First-principles data

Ca2TeO5 (C2/c), at the lattice parameters of Pb2TeO5 by PBEsol -> calculated band gap 2.01 eV
ordered LiCl0.75Br0.25 (P4/mmm) by PBE -> calculated band gap 3.37 eV
ordered HfS0.5Se0.75Te0.75 (P3m1) by r2SCAN+D3(BJ) -> calculated band gap 0.00 eV
ordered Zr0.5Ti0.5N (P4/mmm) by RPBE -> calculated band gap 0.00 eV
rock-salt hafnium mononitride, at 6 gigapascals by PBEsol+SOC -> calculated band gap 0.00 eV [measured: HfN (Fm-3m) at ambient pressure: band gap = 0 eV (a metal, no gap)]
ordered Zr0.6Ti0.4N (C2/m), shear strain of +2.25% between the [001] and [010] directions by PBEsol -> calculated band gap 0.00 eV
Cs2NaSbCl6 double perovskite by HSE06 -> calculated band gap 3.89 eV
PdNiGeSi (Pm) by MS2 -> calculated band gap 0.00 eV
BaSrFeH6 (F-43m), at the lattice parameters of BaCaFeH6 by HSE06 -> calculated band gap 3.17 eV
ordered KTa0.5Nb0.5O3 (P4mm), -0.8% equibiaxial strain in (001) by HSE06@PBE -> calculated band gap 3.52 eV [measured: unstrained KTa0.5Nb0.5O3 (alloy): band gap = 3.6 eV]
wurtzite GaP (P63mc) by HSE06@PBE -> calculated band gap 2.16 eV [measured: GaP (P63mc): band gap = 2.19 eV (nanostructure, film, 10 K, photoluminescence excitation)]
ordered LiTa0.5Nb0.5O3 (R-3), ε = +1% along [11-20], all other strain components zero by revPBE -> calculated band gap 2.77 eV